Computed values

When the point defect Al_Si in CoPdSi (#129) (substitution level 1/8) is calculated with HSE (remark: doubtful: it includes the strain energy of another functional's geometry), the substitutional energy is -2.35 eV.

When S substituting for O (site 4 of 4) in La2ZnO4 (P-1) (1 in 16) is calculated with r²SCAN+D3(BJ), the substitutional energy is 1.57 eV.

We ran r²SCAN+D3(BJ) on the neutral point defect Va_Zn (8-fold site) in BaMg6Zn4 (#187) (simulation box of 33 atoms) and found that its N(E) within ~0.4 eV of E_F is 0.410 states/eV per atom.

We ran PET-MAD-S 1.6 (machine-learned potential) on CaPt2GaSi (P4/nmm) and found that its lowest zone-centre optic mode frequency (negative when imaginary) is 48.53 cm⁻¹.

When the neutral point defect Li_i in Hf2TiV2Se10 (#164) (simulation box of 45 atoms) is calculated with r²SCAN+D3(BJ), the N(E) within ~0.4 eV of E_F is 0.430 states/eV per atom, the spin polarization near E_F is 54.26 %, the net spin magnetic moment per cell is 6.671 Bohr magnetons and the maximum local spin moment is 1.532 Bohr magnetons.

We ran GGA-PBEsol on a neutral Y vacancy in Y4Si3 (I-43d) (28-atom cell) and found that its N(E) within ~0.4 eV of E_F is 0.577 states/eV per atom.

We ran r²SCAN on a (100)-oriented CaAuBiSe3 surface (#11) (15.1 Å thick) and found that its valence band maximum below the vacuum level is 4.91 eV.

We ran TASK on a (100)-oriented ordered In0.2Al0.8P0.2Sb0.8 surface (#82) (9.6 Å thick) and found that its computed direct gap E_g,dir is 0.884 eV.

We ran HSE on CsAsF4 (#5) and found that its median photon energy hν for optical transitions is 13.74 eV.

We ran BEEF-vdW on the neutral point defect Va_Cu (site 5 of 6) in Ag5Cu6Al (#8) (supercell size: 36 atoms, reference: pure elements) (remark: doubtful: it includes the strain energy of another functional's geometry) and found that its defect formation enthalpy ΔH_f is 0.63 eV.

When La2CrO6 (#15) is calculated with HSE, the computed maximum gap around the Fermi energy is 3.542 eV and the computed ε(lowest unoccupied) − ε(highest occupied) is 3.542 eV. Experiment gives La2CrO6 (C2/c) a band gap of 2.39 eV (powder, diffuse reflectance absorption edge).

We ran OFR2 on the neutral point defect Rh_Mg in MgRh2Si (#123) (simulation box of 32 atoms) and found that its N(E) within ~0.4 eV of E_F is 0.385 states/eV per atom.